Computed values

Ga3AlSb4 (space group Pmm2), neutral Ga vacancy (site 2 of 2), 32-atom cell by mBJ => calculated largest spacing between adjacent energy levels near the Fermi level 0.693 eV, calculated HOMO-LUMO gap 0.000 eV
BiSb$_3$SeTe$_5$ (space group R3m) by r²SCAN+D3(BJ)-ATM => calculated largest spacing between adjacent energy levels near the Fermi level 0.228 eV, calculated HOMO-LUMO gap 0.228 eV
Mg$_2$CdZnS$_4$ (space group R3m), neutral Mg-on-Zn antisite ($\mathrm{Mg_{Zn}}$), calculated in a cell of 32 atoms by HSE06@PBE => calculated largest spacing between adjacent energy levels near the Fermi level 3.026 eV, calculated HOMO-LUMO gap 3.026 eV
Cs$_6$Cl$_5$Br (space group Cmmm), Se dopant on a Cl site ($\mathrm{Se_{Cl}}$) (site 2 of 3), x_Se = 20% by HSE06 hybrid DFT (remark: doubtful: the k-mesh, or the interpolation on it, may be too coarse) => calculated largest spacing between adjacent energy levels near the Fermi level 3.963 eV, calculated HOMO-LUMO gap 0.000 eV, net spin magnetisation per cell 0.333 μ_B, largest local spin magnetic moment μ$_{spin}$ 0.182 μ_B
Mg3ZnO4 (space group Cmmm), Al substituting for Zn, 1 in 4 by vdW-DF2 => calculated largest spacing between adjacent energy levels near the Fermi level 3.218 eV, calculated HOMO-LUMO gap 0.000 eV
Pb$_2$HfTiO$_6$ (space group Pm) by HSE06 hybrid DFT => calculated largest spacing between adjacent energy levels near the Fermi level 3.677 eV, calculated HOMO-LUMO gap 3.677 eV
Cs$_2$LiInCl$_4$ (space group P4mm) by r²SCAN0 => calculated largest spacing between adjacent energy levels near the Fermi level 4.739 eV, calculated HOMO-LUMO gap 4.739 eV
magnesium metatitanate, free-standing 2D crystal by HSE06 hybrid DFT => calculated largest spacing between adjacent energy levels near the Fermi level 5.090 eV, calculated HOMO-LUMO gap 5.090 eV
n = 2 Ruddlesden–Popper Sr$_3$Ti$_2$O$_7$, neutral vacancy on the Ti sublattice ($\mathrm{V_{Ti}}$), calculated in a cell of 24 atoms by DFT (PBE) => calculated largest spacing between adjacent energy levels near the Fermi level 1.533 eV, calculated HOMO-LUMO gap 0.000 eV; vs measured: undoped Sr3Ti2O7 (layered perovskite, I4/mmm): band gap = 3.2 eV
Tl$_3$SbS$_3$ (space group R3m), Te dopant on a S site ($\mathrm{Te_{S}}$), site fraction 1/12 by HSE06@PBE => calculated largest spacing between adjacent energy levels near the Fermi level 1.833 eV, calculated HOMO-LUMO gap 1.833 eV; vs measured: undoped Tl3SbS3 (R3m): band gap = 1.48 eV (direct)
ordered CdS$_{0.625}$Se$_{0.375}$ (space group P3m1), Al dopant on a Cd site ($\mathrm{Al_{Cd}}$) (site 7 of 8), x_Al = 12.5% by r2SCAN meta-GGA => calculated largest spacing between adjacent energy levels near the Fermi level 0.447 eV, calculated HOMO-LUMO gap 0.000 eV
ordered AlAs$_{0.75}$P$_{0.25}$ (space group P$\bar{4}$3m) by r²SCANh => calculated largest spacing between adjacent energy levels near the Fermi level 2.197 eV, calculated HOMO-LUMO gap 2.197 eV
t-hafnia, F dopant on an O site ($\mathrm{F_{O}}$), +0.5% equibiaxial strain parallel to (001), F doping level 25% by DFT (PBE) => calculated largest spacing between adjacent energy levels near the Fermi level 3.606 eV, calculated HOMO-LUMO gap 0.000 eV; vs measured: undoped HfO2 (P21/c): band gap = 5.9 eV
Lu4S5O (space group C2), As substituting for S (site 3 of 3), 20% As by PBE0 (remark: doubtful) => calculated largest spacing between adjacent energy levels near the Fermi level 1.601 eV
rubidium chloride (space group Cmmm), S dopant on a Cl site ($\mathrm{S_{Cl}}$), (110)-oriented, in-plane biaxial strain of -1.2%, 1 of 16 sites doped by PBEsol+D3(BJ) => calculated largest spacing between adjacent energy levels near the Fermi level 3.780 eV, calculated HOMO-LUMO gap 0.268 eV; vs measured: undoped RbCl (NaCl structure, Fm-3m): band gap = 8.5 eV
monoclinic soda ash, B dopant on a C site ($\mathrm{B_{C}}$), x_B = 12.5% by HSE06@PBE => calculated largest spacing between adjacent energy levels near the Fermi level 4.596 eV, calculated HOMO-LUMO gap 1.134 eV, net spin magnetisation per cell 0.990 μ_B, largest local spin magnetic moment μ$_{spin}$ 0.176 μ_B
rhombohedral boron carbide, Ga dopant on a C site ($\mathrm{Ga_{C}}$) (2-fold site), site fraction 1/12 by r2SCAN meta-GGA (remark: doubtful) => calculated largest spacing between adjacent energy levels near the Fermi level 0.359 eV; vs measured: undoped B4C (rhombohedral, R-3m): band gap = 2.1 eV (298 K, listed as direct)
MgScGaO$_4$ (space group R3m), In dopant on a Mg site ($\mathrm{In_{Mg}}$), site fraction 1/4 by r2SCAN meta-GGA => calculated largest spacing between adjacent energy levels near the Fermi level 3.310 eV, calculated HOMO-LUMO gap 0.000 eV
TiSnO$_4$ (space group Cmmm), vanadium dopant on a Ti site, site fraction 1/4 by DFT-LDA => calculated largest spacing between adjacent energy levels near the Fermi level 1.183 eV, calculated HOMO-LUMO gap 0.080 eV
Mo$_4$SSe$_3$Te$_4$ (space group Pm) by r²SCAN0 => calculated largest spacing between adjacent energy levels near the Fermi level 1.606 eV, calculated HOMO-LUMO gap 1.606 eV
GaAl3O6 (space group Cm), neutral O vacancy (site 5 of 6), 30-atom cell by DFT (PBE) => calculated largest spacing between adjacent energy levels near the Fermi level 3.133 eV, calculated HOMO-LUMO gap 3.133 eV; vs measured: GaAl3O6 (alloy, R-3c): band gap = 7.88 eV (film, XPS energy-loss onset)
ordered Ge$_{0.25}$Si$_{0.75}$ (space group R3m), Ga dopant on a Si site ($\mathrm{Ga_{Si}}$) (next to 4 Si), +1% biaxial strain in the (0001) plane (cubic {111}), 2.08% Ga substitution by r2SCAN meta-GGA => calculated largest spacing between adjacent energy levels near the Fermi level 0.626 eV, calculated HOMO-LUMO gap 0.000 eV
ScCu$_2$AlO$_4$ (space group P2/m), neutral vacancy on the Cu sublattice ($\mathrm{V_{Cu}}$) (site 2 of 2), calculated in a cell of 32 atoms by DFT (PBE) => calculated largest spacing between adjacent energy levels near the Fermi level 2.323 eV, calculated HOMO-LUMO gap 0.000 eV
Cd$_6$SSe$_5$ (space group Cm) by DFT (PBE) => calculated largest spacing between adjacent energy levels near the Fermi level 0.499 eV, calculated HOMO-LUMO gap 0.499 eV
ordered Ga$_{0.5}$Al$_{0.5}$N (space group P3m1), neutral Al interstitial ($\mathrm{Al_{i}}$), calculated in a cell of 36 atoms by DFT (PBEsol) => calculated largest spacing between adjacent energy levels near the Fermi level 1.295 eV, calculated HOMO-LUMO gap 0.238 eV
wurtzite aluminum arsenide (space group P6$_3$mc), Zn dopant on an Al site ($\mathrm{Zn_{Al}}$), site fraction 1/18 by LAK => calculated largest spacing between adjacent energy levels near the Fermi level 2.303 eV, calculated HOMO-LUMO gap 0.000 eV; vs measured: undoped AlAs (F-43m): band gap = 2.16 eV
Ga2AlPAs2 (space group P3m1) by B3LYP => calculated largest spacing between adjacent energy levels near the Fermi level 2.196 eV, calculated HOMO-LUMO gap 2.196 eV
zinc-blende GaAs (space group F-43m) by HSE06 hybrid DFT => calculated largest spacing between adjacent energy levels near the Fermi level 1.081 eV, calculated HOMO-LUMO gap 1.081 eV; vs measured: band gap = 1.43 eV (bulk)
M'-yttrium tantalate (space group P2/c) by PBE0@PBE => calculated largest spacing between adjacent energy levels near the Fermi level 6.651 eV, calculated HOMO-LUMO gap 6.651 eV; vs measured: band gap = 5.1 eV (powder, absorption edge and luminescence excitation)
ordered In$_{0.5}$Ga$_{0.5}$N (space group P$\bar{4}$m2), neutral N interstitial ($\mathrm{N_{i}}$), calculated in a cell of 32 atoms by DFT (PBEsol) => calculated largest spacing between adjacent energy levels near the Fermi level 0.396 eV, calculated HOMO-LUMO gap 0.000 eV; vs measured: In0.5Ga0.5N (alloy, wurtzite, P63mc): band gap = 1.75 eV (film, 295 K, optical absorption)
ordered Ge$_{0.7}$Si$_{0.3}$ (space group R3m) by HSE06@PBE => calculated largest spacing between adjacent energy levels near the Fermi level 0.996 eV, calculated HOMO-LUMO gap 0.996 eV
anatase-type zirconium dioxide by HSE06 hybrid DFT => calculated largest spacing between adjacent energy levels near the Fermi level 5.549 eV, calculated HOMO-LUMO gap 5.549 eV; vs measured: ZrO2 (phase not stated): band gap = 5.8 eV (indirect)